DFT results

formula & space group & case & functional & remark & result & expt. \\
\hline
AcSCl & F-43m, No. 216 & - & r2SCAN & - & unit cell dimension a 7.059 angstrom; theoretical density 5.561 g/cm3; mean nearest-neighbor separation 3.057 angstrom; minimum distance from Cl to its nearest neighbors 3.057 angstrom; distance from chlorine to the furthest atom in its first coordination sphere 3.057 angstrom & - \\
ordered Ba1.5Sr0.5AuO2Br & Cm, No. 8 & - & r2SCAN & - & total (electronic + ionic) dielectric constant 8.3 & - \\
V3PdN & Pm-3m, No. 221 & - & HSE12s & - & mean atomic volume 11.6 Å^3/atom & - \\
GaAl2As2P & I-4m2, No. 119 & - & PBEsol & - & lowest q = 0 optical phonon frequency ν_opt (minus sign if imaginary) 80.32 1/cm; ε_∞ (isotropic average) 10.19; polarization-averaged long-wavelength refractive index 3.192 & - \\
Sr2ZnPbS4 & P2/m & - & PBEsol & without LO-TO splitting & ω_max(Γ) 285 1/cm & - \\
ordered BeSe0.5Te0.5 & P-4m2, No. 115 & - & AFQMC & - & E_coh per atom 3.741 eV atom⁻¹ & - \\
GaAlBN3 & Imm2, No. 44 & - & PBEsol+D3(BJ)-ATM & - & lowest q = 0 optical phonon frequency ν_opt (minus sign if imaginary) 202.6 1/cm; ε_∞ (isotropic average) 5.165; polarization-averaged long-wavelength refractive index 2.273 & - \\
Cu2HgIn2Se5 & Cm, No. 8 & - & PBEsol & - & theoretical VBM–CBM gap 0.00 eV & - \\
wurtzite AlAs & P63mc, No. 186 & - & PBEsol & - & Hill-averaged shear modulus G_H 37.98 GPa; E_VRH 96.96 GPa; ΔE relative to the ZB phase 4.69 meV/atom; Hill-averaged Poisson ratio 0.277; Vickers hardness predicted by an empirical model 5.735 GPa & AlAs (F-43m): shear modulus 44 GPa, Young's modulus 116 GPa, Poisson's ratio 0.27; AlAs (sphalerite, F-43m): microindentation hardness 5 GPa (50 g load) \\
CoGa2 & P4/mmm, No. 123 & - & vdW-DF3-opt2 & - & theoretical VBM–CBM gap 0.00 eV & - \\
LaAg5 & P6/mmm, No. 191 & - & vdW-DF3-opt1 & - & ΔE_f -0.16 eV atom⁻¹ & - \\
ZnSeF & C2, No. 5 & biaxially strained by +2.4% in the (001) plane & r2SCAN+D3(BJ)-ATM & - & mean atomic volume 20.9 Å^3/atom & - \\
stannite Ag2CdSnSe4 & - & - & PBEsol & - & lowest q = 0 optical phonon frequency ν_opt (minus sign if imaginary) 27.77 1/cm & - \\
CsBiIn2Br6 & R3, No. 146 & - & evGW0@r2SCAN & - & theoretical direct band gap 4.268 eV & - \\
trigonal BaSi2 & P-3m1 & +0.75% biaxial strain in the (0001) plane & r2SCAN & - & unit cell dimension a 4.087 angstrom; c-axis lattice parameter 5.349 angstrom; theoretical density 4.153 g/cm3; mean nearest-neighbor separation 2.743 angstrom; minimum distance from Ba to its nearest neighbors 3.320 angstrom; distance from barium to the furthest atom in its first coordination sphere 3.320 angstrom & BaSi2 (high-pressure form, EuGe2 type, P-3m1): density 4.26 g/cm³; unstrained BaSi2 (P-3m1): a = 4.047, c = 5.33 Å (experimental value quoted from Evers) \\
Pd5GeP & P4/mmm, No. 123 & - & SevenNet-0 (machine-learned potential) & - & bulk modulus K 163 GPa & - \\
MgLa2ZrO6 & R-3, No. 148 & - & r2SCAN & without LO-TO splitting & ω_max(Γ) 704 1/cm & - \\
ZrPd5Ga & P4/mmm & - & PBEsol & - & bulk modulus K 175 GPa & - \\
BaLaNi2P2 & P-3m1, No. 164 & - & TPSS & - & DOS near E_F (about ±0.2 eV) 0.400 states/eV per atom & - \\
Hf5Mo & Cmmm, No. 65 & in the unit cell of Ta5Mo & r2SCAN & - & mean nearest-neighbor separation 2.738 angstrom; ⟨d⟩ from the Hf site to its 14 NNs 3.043 angstrom & - \\
Mo7Ge & Pm-3, No. 200 & - & rVV10 & - & DOS near E_F (about ±0.2 eV) 0.835 states/eV per atom & - \\
Hf3GeO8 & Pmmm, No. 47 & - & PBEsol+U & - & mean atomic volume 11.8 Å^3/atom & - \\
Ba2SH2 & I4/mmm, No. 139 & - & DD-RSH-CAM & - & theoretical VBM–CBM gap 3.89 eV & - \\
NbV2RuN4 & P3m1, No. 156 & - & HSE12s & - & DOS near E_F (about ±0.2 eV) 0.519 states/eV per atom & - \\